formula  space group  system  theory  result  measured
wurtzite GaN  -  temperature: 300  r²SCAN  phonon thermal conductivity along the c axis at room temperature from r2SCAN Boltzmann transport calculations 232.22 W/mK; r2SCAN isotope effect P = (κ_pure − κ_nat)/κ_nat on the lattice thermal conductivity at room temperature 36.5 %  thermal conductivity = 225 W/(m K) (wurtzite, along c, low defect density, natural isotopes)
alpha-MgAgSb  -  temperature: 300  r2SCAN+rVV10  phonon thermal conductivity along the c axis at room temperature from r2SCAN Boltzmann transport calculations 0.57 W/mK  thermal conductivity = 0.85 W/(m K) (300 K, less the electrons' part, fit to measured lattice thermal conductivity)
Lu₂Sc₂C₃  #199  temperature: 300  r²SCAN  phonon thermal conductivity along the c axis at room temperature from r2SCAN Boltzmann transport calculations 5.30 W/mK  -
LuVRh₂SbAs  #115  temperature: 300  r²SCAN  phonon thermal conductivity along the c axis at room temperature from r2SCAN Boltzmann transport calculations 8.31 W/mK  -
Be₅Te₄Se  #82  temperature: 300  r2SCAN+rVV10  phonon thermal conductivity along the c axis at room temperature from r2SCAN Boltzmann transport calculations 40.81 W/mK  -
HfSnO₄  #65  temperature: 300, grain: 20  r²SCAN  phonon thermal conductivity along the c axis at room temperature from r2SCAN Boltzmann transport calculations 46.49 W/mK  -
CaTiAu₂Sn₂  #122  temperature: 300  r²SCAN  phonon thermal conductivity along the c axis at room temperature from r2SCAN Boltzmann transport calculations 4.80 W/mK  -
TlBiTeSe  #160  temperature: 300  r2SCAN+rVV10  phonon thermal conductivity along the c axis at room temperature from r2SCAN Boltzmann transport calculations 0.83 W/mK  -